DFT-PBE run on ordered CdS0.5Se0.5 [R-3m], point defect As_S, 12.5% As-doped (remark: doubtful: the average over energy may be far from the value at the Fermi level itself, and can even change the other way) finished: average DOS within approximately ±0.4 eV of the Fermi level = 0.186 states/eV per atom
WC run on MnP-type PdSi(001), film 12.3 angstroms in thickness finished: WF = 4.57 eV
HSE06@PBE run on 3R-MoS2, 2D sheet, 1-layer-thick film finished: ionization potential (IP) = 6.03 eV; vs experiment: MoS2 (2H monolayer, P63/mmc): ionisation energy 6.02 eV (monolayer, UPS)
DFT (LDA) run on chalcopyrite CuTlSe2(110), film 8.3 angstroms in thickness finished: calculated direct gap E_g,dir = 0.251 eV
TPSS run on ordered Sc0.5Al0.5N [R-3m], point defect V_N^× (next to 6 Sc), simulation box of 32 atoms finished: calculated largest E_g near the Fermi energy = 0.415 eV, calculated ε(lowest unoccupied) − ε(highest occupied) = 0.000 eV
DFT-PBE run on fcc Co(110), film 8.7 angstroms in thickness finished: mean nearest-neighbour distance = 2.389 Å, film thickness (nucleus to nucleus) = 7.220 Å, closest atom–atom distance = 2.358 Å
r2SCAN+rVV10 run on ordered Mg0.25Zn0.75O [P3m1], point defect V_Zn^× (site 6 of 6), simulation box of 48 atoms (remark: doubtful: the moment doesn't fit the electron count, so bands are partly filled on this k-mesh) finished: total magnetization of the cell = 1.739 μB, maximum local spin moment = 0.362 μB
PET-MAD-S 1.6 (machine-learned potential) run on Ga2AsN [P-4m2] finished: compression modulus = 107 GPa
revPBE run on TaSi2(001) [I4/mmm], film 12.2 angstroms in thickness finished: average DOS within approximately ±0.2 eV of the Fermi level = 0.320 states/eV per atom
DFT-PBE run on SnSi2CGe2(010) [Cm], film 5.5 angstroms in thickness finished: WF = 4.44 eV
DFT-r2SCAN run on Ru2Pt [Immm], neutral Ru vacancy, 27-atom cell finished: average DOS within approximately ±0.4 eV of the Fermi level = 0.999 states/eV per atom
DFT-PBEsol run on TaNb5N6 [P-6] finished: volume = 11.2 A^3/atom
DFT-PBEsol run on ZrTiPd2Sn2 [P-4m2] finished: volume = 20.1 A^3/atom
DFT (LDA) run on SnPb3Se4 [Pm-3m] finished: ΔH_mix relative to PbSe (Fm-3m) and SnSe (Fm-3m) = 2.732 meV/atom
DFT (LDA) run on ordered Zr0.5Ti0.5Te2 [P2/m], 2D sheet, 1-layer-thick film finished: WF = 5.13 eV
PBE0@PBE run on ordered Sn0.5Ge0.5O2(001) [P-421m], film 6.1 angstroms in thickness finished: conduction band minimum below the vacuum level = 5.91 eV
DFT (LDA) run on W2Co2BAs(100) [Pmn21], film 3.4 angstroms in thickness (remark: doubtful: it includes the strain energy of another functional's geometry) finished: surface energy γ = 3.05 J m-2
DFT-PBE run on PbFCl-type BaHCl(100), film 4.3 angstroms in thickness finished: ionization potential (IP) = 5.35 eV
Stillinger-Weber (force field) run on Cd6Te5Se [P31m] finished: VRH shear modulus G = 21.39 GPa, polycrystalline Young's modulus (Hill) = 55.26 GPa, single-crystal elastic constant C11 = 74.21 GPa, single-crystal elastic constant C12 = 31.10 GPa, single-crystal elastic constant C13 = 27.53 GPa, single-crystal elastic constant C33 = 77.73 GPa
DFT-r2SCAN run on L12 Fe3Pd(111), film 8.6 angstroms in thickness finished: WF = 4.75 eV
WC run on Ta4W2CN5 [Pm], point defect S_N (site 5 of 5), substituted fraction x = 1/10 finished: average DOS within approximately ±0.4 eV of the Fermi level = 0.330 states/eV per atom
DFT-r2SCAN run on Na2AgIn3S6(010) [C2/m], film 5.7 angstroms in thickness finished: surface energy γ = 0.65 J m-2
DFT-PBE run on ordered Ge0.2Si0.8 [Cm], point defect Si_i^×, 30-site supercell, μ_Si at the Si-rich limit finished: energy of formation = 3.65 eV
EAM (force field) run on Ni2Cu2Al3(001) [C2/m], film 11.7 angstroms in thickness finished: surface energy γ = 1.71 J m-2
MS2 run on Rb2CdCl4 [I4/mmm] finished: harmonic mean of the directional hole effective masses = 0.785 mₑ
PET-MAD-S 1.6 (machine-learned potential) run on LaPtGa [P-62m] finished: compression modulus = 83 GPa
DFT-PBE run on NaSr3SbO6 [R-3c] finished: volume = 15.0 A^3/atom
DFT-PBE run on AlN [F-43m], (110) surface, 10.9 Å film finished: ionization potential (IP) = 5.56 eV; vs experiment: AlN (P63mc): ionisation energy 9.5 eV (air-exposed epitaxial film, unchanged after sputter and anneal, synchrotron ARUPS)
DFT-PBE run on Si6GeCSn4 [C2] finished: average DOS within approximately ±0.4 eV of the Fermi level = 0.104 states/eV per atom, ΔH_mix relative to Si3GeSn2 (Imm2) and Si3CSn2 (Imm2) = -25.85 meV/atom
MACE-MPA-0+D3(BJ) (machine-learned potential) run on ZrWN2O2 [C2/m] finished: volume = 14.3 A^3/atom
DFT-PBEsol run on Hg2ZnTe3(010) [Imm2], film 6.7 angstroms in thickness (remark: doubtful: it includes the strain energy of another functional's geometry) finished: surface energy γ = 0.30 J m-2
GLLB-SC run on W2MoS6 [Cm] finished: calculated band gap = 1.33 eV